First-principles data

When orthorhombic OsB2 (Pmmn) is calculated with anisotropic Eliashberg theory in PBEsol, the superconducting transition temperature from anisotropic Eliashberg theory is 1.1 K. As measured, OsB2 (Pmmn) has a superconducting temperature of 2.1 K (by heat capacity, on a single crystal).